Computed values

Within r2SCAN, MoRuSi [#62] is found to have a magnetic moment per atom of 0.00 μB/atom. ZnGaGeN$_{3}$ [#4] was studied in r2SCAN, where its calculated band gap equals 1.96 eV. Measurements on ZnGaGeN3 (alloy, P63mc) find a band gap of 3.03 eV (diffuse reflectance). The (041) face of MgPtBe$_{2}$ [#63] was studied in PBEsol (remark: perhaps lowered by a distortion), where its surface energy per unit area equals 1.15 J/m2. Within r²SCAN+rVV10, RbGaTe$_{2}$ [#15] is found to have a magnetic moment per atom of 0.00 μB/atom. Cu2FeGeS4 [I-42m] was studied in r²SCAN+U, where its cell volume per atom equals 18.7 A^3/atom. When Cu2FeGeS4 (I-42m) is measured, the volume is 18.63 Å³/atom (diffraction). HfOBr2 [Immm] was studied in r2SCAN, where its magnetic moment per atom equals 0.00 μB/atom. The (100) face of Na$_{4}$CdTl$_{3}$ [#115] was studied in r2SCAN, where its surface energy per unit area equals 0.42 J/m2. Within r²SCANh, LiGaTi$_{2}$O$_{6}$ [#146] is found to have a cell volume per atom of 9.8 A^3/atom. Within r²SCAN+rVV10, FeTeSe [#31] is found to have a B$_{0}$ of 113 GPa. Cr3Al2Ge4 [Pmmn] was studied in r2SCAN, where its cell volume per atom equals 15.7 A^3/atom. Within Boltzmann equation in r²SCAN, behierite (tantalum borate) (temperature: 300, grain: 20) is found to have a directionally averaged lattice thermal conductivity κ$_{L}$ at 300 K from the r2SCAN phonon BTE of 46.10 W m-1 K-1, a worst-direction phonon thermal conductivity k$_{ph}$ at 300 K (Boltzmann transport, r2SCAN) of 43.16 W m-1 K-1, a max-to-min anisotropy ratio of the phonon thermal conductivity at 300 K from r²SCAN BTE calculations of 1.20, a mean relative spectral width of the phonon modes at 300 K from Boltzmann transport theory at the r²SCAN level of 0.65 %, a fraction of the phonon thermal conductivity carried by interband tunneling at 300 K (r2SCAN BTE) of 0.99 % and an average lattice thermal conductivity at 300 K for a grain size of 20 nm (r2SCAN) of 9 W m-1 K-1. ruarsite (RuAsS) was studied in HSE06, where its largest principal value of the lattice thermal conductivity tensor at 300 K (HSE06, phonon BTE) equals 48.44 W m-1 K-1. Within PBEsol, KIr$_{4}$O$_{8}$ [#87] is found to have a B$_{0}$ of 123 GPa. Within r²SCAN+rVV10, YSb (yttrium antimonide) [#216] is found to have a formation enthalpy of -0.80 eV/atom. Experiment gives YSb (NaCl type, Fm-3m) a formation enthalpy of -53 kcal/mol, or -1.15 eV/atom. CsGaP$_{2}$ [#14] was studied in AMSET without the carriers' screening of phonons (r²SCAN's bands fitted to HSE06's, with spin-orbit coupling), where its p-type carrier mobility at 900 K computed with AMSET equals 1 cm2/V·s, its maximum p-type power factor at 900 K from AMSET equals 9.8 μW/(cm K²), its thermoelectric power from AMSET for 10¹⁹ holes/cm³ at 900 K equals 639 μV K⁻¹, its dimensionless figure of merit at 900 K, optimized over hole concentration, for an assumed phonon thermal conductivity equals 0.72, its AMSET hole mobility along the second-best axis at 900 K equals 2 cm2/V·s and its polar optical phonon scattering rate of holes in the pure crystal at 900 K equals 409.8 per ps. Mg$_{2}$SbN$_{3}$ [#44] was studied in r2SCAN, where its formation enthalpy equals -0.49 eV/atom. The (111) face of Ni$_{4}$SiB [#125] (without spin polarization) was studied in r2SCAN, where its surface energy per unit area equals 2.12 J/m2. cubic nickel oxide (temperature: 300) was studied in Boltzmann equation in r²SCAN+U, where its average phonon linewidth-to-frequency ratio at 300 K from the Boltzmann transport equation with r2SCAN+U equals 1.30 % and its relative contribution of phonon coherences to the lattice thermal conductivity at 300 K (BTE, r2SCAN+U) equals 0.00 %. YBiNi$_{2}$O$_{7}$ [#74] was studied in r²SCAN+U, where its maximum local magnetic moment equals 1.27 μ_B, its μ_0M_s equals 0.17 T, its absolute value of the spin polarization at E$_{F}$ equals 51 % and its energy gain of the FM state over the most stable alternative spin configuration equals 40 meV per magnetic atom. Within r2SCAN, the (110) surface of RhSnSbO6 [P42nm] is found to have a VBM depth below vacuum of 6.36 eV. calcite-type aluminum orthoborate was studied in HSE06+D3, where its calculated band gap equals 8.01 eV. Within r2SCAN, MgNiF$_{6}$ [#148] is found to have a shear elastic modulus of 40 GPa and an elastic modulus of 92 GPa. The (11-1) face of ordered CsHg$_{0.75}$Zn$_{0.25}$In$_{0.5}$Al$_{0.5}$Te$_{3}$ [#5] was studied in r2SCAN (remark: may be polar), where its surface energy per unit area equals 0.25 J/m2. CaPb$_{3}$Te$_{4}$ [#221] was studied in r²SCAN+rVV10 (remark: without LO-TO splitting), where its highest phonon wavenumber at q = 0 (without LO–TO splitting) equals 149 1/cm. Cs$_{2}$MgGeTe$_{4}$ [#70] was studied in r²SCAN+rVV10, where its mass per unit volume equals 4.48 g/cc, its E$_{hull}$ (compound itself excluded from the hull) equals -10 meV/atom and its E$_{coh}$ per atom equals 3.08 eV/atom. Within r2SCAN, TbGaF$_{4}$ [#8] is found to have a clamped-ion permittivity ε$_{∞}$ computed with the r2SCAN functional of 2.83. Within r2SCAN, Sc3ZrTc8 [P3m1] is found to have a shear elastic modulus of 31 GPa and an elastic modulus of 90 GPa. Within r2SCAN, Pd$_{3}$S [#155] is found to have a cell volume per atom of 17.1 A^3/atom. Within r2SCAN, DyCuAl$_{3}$ [#107] is found to have an electrical resistivity due to phonon scattering at 300 K in the direction of highest conductivity, calculated with r²SCAN of 10.31 uOhm cm, a r2SCAN electrical resistivity anisotropy ratio (max/min) of 1.90, a phonon contribution to the resistivity at 77 K (Ziman formula, r2SCAN meta-GGA) of 1.87 uOhm cm, a phonon-limited (1/ρ)(dρ/dT) at T = 300 K from r2SCAN of 0.374 % per K, an electron transport lifetime τ$_{tr}$ at 300 K (Drude model, r2SCAN) of 18.0 fs and a Drude plasma frequency calculated with r2SCAN of 4.71 eV. TmYO$_{2}$Cl$_{2}$ [#156] (temperature: 300) was studied in r²SCAN+D4, where its lattice thermal conductivity along the most conductive direction at 300 K (dispersion-corrected r2SCAN) equals 18.0 W m-1 K-1, its directionally averaged lattice thermal conductivity κ$_{l}$ at 300 K for a monoisotopic composition (Peierls–Boltzmann equation, r2SCAN) equals 12.44 W m-1 K-1, its τ$_{4ph}$⁻¹/τ$_{tot}$⁻¹ for heat-carrying modes (r2SCAN-BTE, T = 300 K) equals 4.0 %, its phonon mean-free-path at a normalised accumulated thermal conductivity of 0.5 at 300 K (Peierls–Boltzmann equation, r²SCAN) equals 45.4 nm, its lattice thermal conductivity along the a axis at 300 K from the Boltzmann transport equation with r2SCAN equals 17.96 W m-1 K-1 and its lattice thermal conductivity along the b axis at 300 K (BTE, r2SCAN) equals 17.96 W m-1 K-1. CaGeO3 [I41/a] was studied in r2SCAN, where its magnetic moment per atom equals 0.00 μB/atom. Ca$_{2}$MgAl$_{3}$Si$_{3}$P [#6] was studied in r2SCAN, where its B$_{0}$ equals 64 GPa.